Calculated properties

formula & symmetry & system & functional & remark & result & measured \\
\hline
hexagonal LiO & P63/mmc & +3% shear strain between [0001] and [11-20] & r2SCAN meta-GGA & - & calculated energy gap 2.84 eV & unstrained LiO (P63/mmc): optical gap 3.0 eV (powder, 295 K, UV/Vis diffuse reflectance) \\
La₂CdO₂ & I4/mmm & - & vdW-DF3-opt1 & - & N(E) within ~0.2 eV of EF 0.606 states/eV per atom & - \\
TeCl₃ & Cm & - & PET-MAD-S 1.6+D3(BJ) (machine-learned potential) & - & volume 29.6 Å³ per atom & - \\
vanadium monoselenide & P6₃/mmc & -1% uniaxial strain along [0001] & PBEsol+DMFT & not the ground state & largest long-lived d-shell local moment in the paramagnetic state 2.940 μB; maximum instantaneous local moment of a d shell 3.093 μB & - \\
zinc blende gallium antimonide & - & - & AFQMC & - & bulk modulus K 75 GPa & bulk modulus 57 GPa (zincblende) \\
wurtzite zinc sulfide & P6₃mc & +2% biaxial strain in the (10-10) plane, other dimensions held & M06-2X & - & calculated energy gap 5.85 eV & unstrained ZnS (2H, P63mc): band gap 3.91 eV (2 K, gap at Gamma) \\
α-N & Pa-3 & at 3 GPa & rVV10 & - & volume 15.3 Å³ per atom & - \\
ordered Ga₁.₅Al₀.₅PN & Pm & - & MACE-MPA-0 (machine-learned potential) & - & volume 15.7 Å³ per atom & - \\
Cd₂BeZnS₂Se₂ & Pm & - & HSE06 hybrid DFT & doubtful: it includes the strain energy of another functional's geometry & mixing enthalpy with respect to Pmn21 CdZnSSe and Pmn21 CdBeSSe 6.964 meV atom⁻¹ & - \\
thallium hexafluorophosphate & R3̄ & - & DFT (PBEsol) & doubtful: two programs disagree under PBEsol & polycrystalline Poisson's ratio ν (Hill average) 0.315 & - \\
CsGeSbI6 & P312 & at 2 GPa & HSE06 hybrid DFT & - & cell length a 7.706 angstrom; unit-cell edge length c 7.532 angstrom; crystal density 4.668 g cm⁻³; average nearest-neighbour interatomic distance 3.037 angstrom; minimum distance from Sb to its nearest neighbors 2.993 angstrom; longest Sb–X distance (X = first-shell neighbor) 2.993 angstrom & - \\
Hf₂CN & Pmma & on the lattice of Nb2CN & r2SCAN meta-GGA & - & ρ(300 K) 19.6 μΩ·cm & - \\